Calculated properties

monoclinic Na2InRhO4 (P2/m), Ca_Na (site 1 of 2), 1/8 substitution / r²SCAN / calculated largest spacing between adjacent energy levels near the Fermi level: 0.557 eV / calculated ε(lowest unoccupied) − ε(highest occupied): 0.557 eV
rhombohedral Bi2Se3 / DFT-LDA / calculated largest spacing between adjacent energy levels near the Fermi level: 0.215 eV / calculated ε(lowest unoccupied) − ε(highest occupied): 0.215 eV; vs observed: band gap 0.3 eV (rhombohedral, single crystal)
TiMo4S8Se2, Re_Mo (site 2 of 4) in a sheet, 1/8 substitution / HSEsol / calculated largest spacing between adjacent energy levels near the Fermi level: 0.355 eV / calculated ε(lowest unoccupied) − ε(highest occupied): 0.000 eV
tetragonal ZnAl2GeN4 (I-42m), Bi_Zn, 1/5 substitution / r2SCAN0 (remark: doubtful: the cell isn't fully relaxed) / calculated largest spacing between adjacent energy levels near the Fermi level: 2.479 eV / calculated ε(lowest unoccupied) − ε(highest occupied): 0.000 eV / net spin magnetic moment per cell: 0.250 μ_B / max. atomic spin moment ms: 0.025 μ_B
trigonal Ge3Zr2TiO9 (P3), Ga_Ge (site 2 of 3), 1/9 substitution / GGA-PBEsol (remark: doubtful) / calculated largest spacing between adjacent energy levels near the Fermi level: 1.064 eV
trigonal In6N5As (P31m), As_In⁰ (site 3 of 3), cell size N_atoms = 36 / r²SCAN / calculated largest spacing between adjacent energy levels near the Fermi level: 0.401 eV / calculated ε(lowest unoccupied) − ε(highest occupied): 0.401 eV
ZnTe (F-43m), Re substituting for Zn, 1 in 16 / AM05 / calculated largest spacing between adjacent energy levels near the Fermi level: 0.640 eV / calculated ε(lowest unoccupied) − ε(highest occupied): 0.000 eV; vs observed: undoped ZnTe (F-43m): band gap 2.39 eV (2 K)
tetragonal Ba4Sn3O10 (I4/mmm), Ga_Sn (site 1 of 2), 1/6 substitution / HSE / calculated largest spacing between adjacent energy levels near the Fermi level: 2.900 eV / calculated ε(lowest unoccupied) − ε(highest occupied): 0.000 eV / net spin magnetic moment per cell: 1 μ_B / max. atomic spin moment ms: 0.138 μ_B
trigonal Ti2Sn3S6Se4 (P3m1), Se_S⁰ (site 4 of 6), cell size N_atoms = 45 / mBEEF / calculated largest spacing between adjacent energy levels near the Fermi level: 0.443 eV / calculated ε(lowest unoccupied) − ε(highest occupied): 0.443 eV
Cu2ZnSiS4 (Pmn21), Pb substituting for Zn, 1 in 4 / r2SCAN+rVV10 / calculated largest spacing between adjacent energy levels near the Fermi level: 1.755 eV / calculated ε(lowest unoccupied) − ε(highest occupied): 1.755 eV; vs observed: undoped Cu2ZnSiS4 (orthorhombic, wurtzite-derived, Pmn21): band gap 2.94 eV
cubic Cd6SnO8 (Fm-3m), Sn_i⁰, cell size N_atoms = 30 / r²SCAN / calculated largest spacing between adjacent energy levels near the Fermi level: 0.802 eV / calculated ε(lowest unoccupied) − ε(highest occupied): 0.000 eV
rhombohedral Zn2Si33C35 (R3), well-separated dopants / optPBE-vdW (remark: doubtful: the moment doesn't fit the electron count, so bands are partly filled on this k-mesh) / calculated largest spacing between adjacent energy levels near the Fermi level: 1.800 eV / calculated ε(lowest unoccupied) − ε(highest occupied): 0.000 eV
monoclinic Ga6AlSb7 (Cm), Pb_Ga (site 2 of 6), 1/18 substitution / AK13 / calculated largest spacing between adjacent energy levels near the Fermi level: 0.358 eV / calculated ε(lowest unoccupied) − ε(highest occupied): 0.000 eV
NaGaGeO4 (I-4) / r2SCAN+D3(BJ) / calculated largest spacing between adjacent energy levels near the Fermi level: 4.111 eV / calculated ε(lowest unoccupied) − ε(highest occupied): 4.111 eV
rhombohedral Sr3IrO6 (R-3), N_O (site 1 of 2), 1/24 substitution / HSE (remark: not the ground state) / calculated largest spacing between adjacent energy levels near the Fermi level: 1.649 eV / calculated ε(lowest unoccupied) − ε(highest occupied): 1.649 eV / net spin magnetic moment per cell: 9 μ_B / max. atomic spin moment ms: 1.480 μ_B
anatase (TiO2), Ag_Ti, 1/10 substitution / r2SCAN+D3(BJ) / calculated largest spacing between adjacent energy levels near the Fermi level: 1.189 eV / calculated ε(lowest unoccupied) − ε(highest occupied): 0.617 eV; vs observed: undoped TiO2 (anatase, I41/amd): band gap 3.3 eV